DFT-PBE predicts that K1 Mg1 Na1 Te2 (P-1, no. 2) has a volume of 36 Å^3/atom. r²SCAN+rVV10 gives Rb2CoVS4 (Fddd) a volume of 26 Å^3/atom. DFT-r2SCAN gives Li2 Mg1 P2 Sr1 (P3m1, no. 156) a volume of 19 Å^3/atom. DFT-r2SCAN predicts that Mo1 O4 Zn1 (P63mc, no. 186) has a volume of 25 Å^3/atom. In experiments on Mo1 O4 Zn1 (P-1), the volume is 14.27 Å³/atom (diffraction). r²SCANh gives Ba1 Be4 O5 (C2, no. 5) a volume of 10 Å^3/atom. DFT-PBE gives tetragonal Ruddlesden-Popper Sr3Hf2O7 (without spin polarization) a volume of 15 Å^3/atom. DFT-r2SCAN gives Ce1 Nb3 O9 (C2/m, no. 12) a volume of 12 Å^3/atom. r²SCAN+D4 predicts that Cl4 Te2 W1 (Cm, no. 8) has a volume of 30 Å^3/atom. DFT-PBE gives T2-Ta5SiB2 (I4/mcm) a volume of 14 Å^3/atom. DFT-PBE predicts that Cr1 La2 O6 (Fm-3m, no. 225) has a volume of 12 Å^3/atom. As measured, Cr1 La2 O6 (C2/c) has a volume of 14.26 Å³/atom (diffraction). r²SCAN+D4 predicts that As1 Br1 Cd1 Hg1 (Pmma, no. 51) has a volume of 31 Å^3/atom. DFT-r2SCAN predicts that La2Ce2O7 (Fd-3m) has a volume of 16 Å^3/atom. r²SCAN+U gives Cu1 F6 K2 Mn1 (Cmmm, no. 65) a volume of 14 Å^3/atom. DFT-PBE predicts that SiNH (P213) has a volume of 9 Å^3/atom. r²SCANh gives Lu1 O8 Rb1 W2 (C2/c, no. 15) a volume of 13 Å^3/atom. r²SCAN+U gives Li4Ni3Fe4O11 (P1) a volume of 9 Å^3/atom. r²SCAN+rVV10 gives Au1 Bi2 Nd1 (P4/nmm, no. 129) a volume of 27 Å^3/atom. DFT-r2SCAN predicts that Au1 Cs1 Ga1 (P21/c, no. 14) has a volume of 39 Å^3/atom. DFT-PBEsol predicts that Al2 O6 Sr1 Th1 (I4/mmm, no. 139) has a volume of 11 Å^3/atom. DFT-PBEsol predicts that CsRb2OCl (I4/mcm) has a volume of 32 Å^3/atom. r²SCAN+rVV10 predicts that Mn1 O3 Se1 (Pnma, no. 62) has a volume of 12 Å^3/atom. When it is measured, the volume is 12.33 Å³/atom (diffraction). r²SCAN+rVV10 predicts that MgBe2As2 (P-3m1) has a volume of 16 Å^3/atom. r²SCAN+rVV10 gives Co1 Fe1 Se4 (P21/c, no. 14) a volume of 16 Å^3/atom. DFT-r2SCAN predicts that Au1 K4 Sn3 Tl1 (Cc, no. 9) has a volume of 36 Å^3/atom.